First-principles data

FeB-type lanthanum monosilicide in Pnma by r2SCAN meta-GGA => volume per atom 25.9 Å³/atom; vs experiment: volume = 25.16 Å³/atom (diffraction)
TiAuIn2 in P4/mmm, -2.4% uniaxial strain along [001] by r2SCAN meta-GGA => volume per atom 19.0 Å³/atom
Ba6ZrSe8 in Fm-3m by vdW-DF3-opt1 => volume per atom 35.8 Å³/atom
half-Heusler TiPtGe, -1.5% biaxial strain in the (110) plane by r2SCAN meta-GGA => volume per atom 17.2 Å³/atom